DFT results

cubic InOsBa2O6 in Fm-3m, #225 | MACE-MPA-0 (machine-learned potential) (remark: not the ground state) | polycrystalline longitudinal sound velocity: 5.327 km s⁻¹ | isotropic aggregate VS: 2.912 km s⁻¹ | θD^el: 396.0 K
L12 Ga3Sc | r²SCAN | polycrystalline longitudinal sound velocity: 4.697 km s⁻¹ | isotropic aggregate VS: 2.613 km s⁻¹ | θD^el: 337.2 K
In4SbP3 in P-43m, on the lattice of In4SbAs3 | LDA | polycrystalline longitudinal sound velocity: 4.079 km s⁻¹ | isotropic aggregate VS: 2.400 km s⁻¹ | θD^el: 258.1 K
cubic Hf2BiNaO6 in Fm-3m, #225 | SevenNet-l3i5 (machine-learned potential) | polycrystalline longitudinal sound velocity: 5.726 km s⁻¹ | isotropic aggregate VS: 3.019 km s⁻¹ | θD^el: 418.1 K
B2 GaIr | r²SCAN (remark: doubtful: differences from other cells or methods may come from unequal k-meshes, smearings or other settings) | polycrystalline longitudinal sound velocity: 4.466 km s⁻¹ | isotropic aggregate VS: 1.826 km s⁻¹ | θD^el: 255.9 K
antiperovskite Sc3InC in Pm-3m | PBEsol | polycrystalline longitudinal sound velocity: 6.845 km s⁻¹ | isotropic aggregate VS: 4.299 km s⁻¹ | θD^el: 534.8 K
cubic Co2Hf in Fd-3m, #227 | r²SCAN (remark: doubtful) | polycrystalline longitudinal sound velocity: 5.036 km s⁻¹ | isotropic aggregate VS: 2.746 km s⁻¹ | θD^el: 381.7 K [expt.: Debye temperature 368 K (from elastic constants)]
cubic Al2La in Fd-3m, #227, cell parameters taken from CaAl2 | PET-OMAD-S (machine-learned potential) | polycrystalline longitudinal sound velocity: 4.691 km s⁻¹ | isotropic aggregate VS: 2.478 km s⁻¹ | θD^el: 299.4 K [expt.: unstrained Al2La (Fd-3m): Debye temperature 352 K (calorimetric, low-temperature heat capacity)]
cubic PtRb2H6 in Fm-3m, #225, cell parameters taken from Cs2PtH6 | MACE-MPA-0 (machine-learned potential) | polycrystalline longitudinal sound velocity: 2.157 km s⁻¹ | isotropic aggregate VS: 1.233 km s⁻¹ | θD^el: 150.2 K
Pd2SbHg in Fm-3m | SevenNet-l3i5 (machine-learned potential) | polycrystalline longitudinal sound velocity: 3.292 km s⁻¹ | isotropic aggregate VS: 0.969 km s⁻¹ | θD^el: 123.3 K
rock-salt YN in Fm-3m | PBEsol | polycrystalline longitudinal sound velocity: 7.573 km s⁻¹ | isotropic aggregate VS: 4.641 km s⁻¹ | θD^el: 628.4 K
half-Heusler CuMnSb | CHGNet 0.3.0 (machine-learned potential) (remark: not the ground state) | polycrystalline longitudinal sound velocity: 3.915 km s⁻¹ | isotropic aggregate VS: 1.244 km s⁻¹ | θD^el: 159.1 K
NaCl-type LaSe | SevenNet-l3i5 (machine-learned potential) | polycrystalline longitudinal sound velocity: 4.218 km s⁻¹ | isotropic aggregate VS: 2.117 km s⁻¹ | θD^el: 231.6 K [expt.: Debye temperature 231 K (calorimetric, low-temperature specific heat)]
L12 PtNi3 in Pm-3m | PET-OMat-S (machine-learned potential) | polycrystalline longitudinal sound velocity: 5.058 km s⁻¹ | isotropic aggregate VS: 2.645 km s⁻¹ | θD^el: 383.6 K
B20 AlPt in P2_13, #198 | PET-OMat-S (machine-learned potential) | polycrystalline longitudinal sound velocity: 4.757 km s⁻¹ | isotropic aggregate VS: 2.433 km s⁻¹ | θD^el: 330.3 K
cubic CdO in Fm-3m, #225 | MACE-MPA-0 (machine-learned potential) | polycrystalline longitudinal sound velocity: 4.780 km s⁻¹ | isotropic aggregate VS: 2.318 km s⁻¹ | θD^el: 325.0 K [expt.: Debye temperature 255 K (NaCl structure, diffraction, neutral-atom scattering factors, X-ray Debye-Waller factors)]
L12 Rh3Ta | MACE-MPA-0 (machine-learned potential) | polycrystalline longitudinal sound velocity: 5.950 km s⁻¹ | isotropic aggregate VS: 3.323 km s⁻¹ | θD^el: 448.0 K
monoclinic Al3AsSb2 in Cm, #8 | PET-OMat-S (machine-learned potential) | polycrystalline longitudinal sound velocity: 4.888 km s⁻¹ | isotropic aggregate VS: 2.791 km s⁻¹ | θD^el: 304.6 K
cubic MoCsF3 in Pm-3m, #221 | CHGNet 0.3.0 (machine-learned potential) | polycrystalline longitudinal sound velocity: 4.488 km s⁻¹ | isotropic aggregate VS: 2.042 km s⁻¹ | θD^el: 254.0 K
GaP in R-3m | PBE+D3 | polycrystalline longitudinal sound velocity: 6.008 km s⁻¹ | isotropic aggregate VS: 3.550 km s⁻¹ | θD^el: 424.2 K [expt.: GaP (F-43m): longitudinal speed of sound 6.32 km/s (298 K), transverse speed of sound 3.75 km/s, Debye temperature 446 K (300 K)]
cubic TaCs2Cl6 in Fm-3m, #225 | SevenNet-l3i5 (machine-learned potential) | polycrystalline longitudinal sound velocity: 1.886 km s⁻¹ | isotropic aggregate VS: 0.895 km s⁻¹ | θD^el: 92.80 K
Sn5Si3 in P-43m, on the lattice of Sn5Ge3 | LDA | polycrystalline longitudinal sound velocity: 4.434 km s⁻¹ | isotropic aggregate VS: 2.710 km s⁻¹ | θD^el: 291.0 K
cubic ordered Zn0.25Hg0.75Se in P-43m, #215 | PBE | polycrystalline longitudinal sound velocity: 3.077 km s⁻¹ | isotropic aggregate VS: 1.504 km s⁻¹ | θD^el: 163.9 K
cubic perovskite PbCsBr3 | MACE-MPA-0 (machine-learned potential) | polycrystalline longitudinal sound velocity: 2.669 km s⁻¹ | isotropic aggregate VS: 1.341 km s⁻¹ | θD^el: 127.3 K